Computed values

Compound  Space group  Method  Remark  Calculated band-gap energy [eV]  experimental value
KMnScF6  P-31c, #163  hybrid DFT (HSE06)  -  5.71  -
Rh3PbH  Pm-3m, #221  DFT (r2SCAN)  -  0.00  -
C21H24O11  P1  hybrid DFT (HSE06)  -  4.45  -
In2SbAs  I-42d, #122  hybrid DFT (HSE06)  -  0.32  InAs0.50Sb0.50 (alloy, zinc blende, F-43m): band gap 0.11 eV (film, 5 K, magneto-infrared transmission)
Ni3Be2Si2  R3m, #160  DFT (r2SCAN)  -  0.00  -
AgMnSeF2  P4/mmm, #123  DFT (r2SCAN)  -  0.00  -
BaMgZnO3  Cmcm, #63  hybrid DFT (HSE06)  -  3.93  -
Mo2O5  Pmmn, #59  hybrid DFT (HSE06)  -  1.58  -
AgPtSbO6  P-31c, #163  hybrid DFT (HSE06)  -  0.61  -
LaCuZnP2  P3m1, #156  hybrid DFT (HSE06)  -  0.49  -
K6SnF12  R-3, #148  DFT (r2SCAN)  -  0.00  -
La6PuO12  R-3, #148  hybrid DFT (HSE06)  -  2.75  -
SbClF8  P-1, #2  hybrid DFT (HSE06)  -  5.43  -
KVSbI6  P312  r²SCAN+U+rVV10  -  2.13  -
Sc3MgRh4  R-3m  DFT (r2SCAN)  -  0.00  -
C10H10O6  P-1, #2  hybrid DFT (HSE06)  -  4.45  -
LiPaSn2S5  Cmc21  r²SCAN+rVV10  -  0.67  -
Na3MnCr2Te6  C2/m, #12  hybrid DFT (HSE06)  -  0.00  -
BaGdCo2O5  P4/mmm, #123  hybrid DFT (HSE06)  -  0.00  -
SrAgCrTe3  P21/m, #11  hybrid DFT (HSE06)  -  0.48  -
CuAuGa  P42/mmc, #131  DFT (r2SCAN)  -  0.00  -
Li2MgZrO4  I-4m2  hybrid DFT (HSE06)  -  4.71  -
Li3Nd2HoS6  C2/m  DFT (r2SCAN)  4f levels left out  2.20  -
C24H40N2O4  P-1, #2  r²SCAN+rVV10  -  3.72  -
Sm(HSeO3)(SeO3)·2H2O  P212121, #19  hybrid DFT (HSE06)  4f levels left out  6.00  -
TlLaSiSe4  P21, #4  hybrid DFT (HSE06)  -  2.77  -
Cs2HgTiS4  Fddd, #70  hybrid DFT (HSE06)  -  3.46  -
Pd2AuF11  Ibam, #72  r²SCAN+rVV10  -  0.93  -
ZrTi2AuC  P4/mmm, #123  DFT (r2SCAN)  -  0.00  -
Rb2NpCl4F2  C2/m, #12  hybrid DFT (HSE06)  -  3.76  -
Nb3SBr7  P3m1, #156  hybrid DFT (HSE06)  -  1.60  -
VAg3Au12  P4/mmm, #123  DFT (r2SCAN)  -  0.00  -